Simulation summary

[PBEsol+D3(BJ)] Sr₂Ag₂AsPO₈ (#38): volume = 14 Å³ per atom
[DFT-r2SCAN] Rh₃Pd₂PtO₆ (#12): volume = 12 Å³ per atom
[DFT-HSE06] TiCu₃ (#221) (remark: doubtful): volume = 14 Å³ per atom
[rMS-RPBEl] L12 NbRu3 (Pm-3m), -1.6% biaxial strain in the (111) plane: volume = 14 Å³ per atom
[HSE12s] CaLaAuCu (#38): volume = 26 Å³ per atom
[MACE-MPA-0 (machine-learned potential)] LaZnGe (#191): volume = 24 Å³ per atom
[optPBE-vdW] Cu₂TiTe₃ (#44): volume = 28 Å³ per atom [observed: Cu2TiTe3 (C2/m): volume 22.98 Å³/atom (diffraction)]
[DFT-PBEsol] In₂GaPAs₂ (#44): volume = 25 Å³ per atom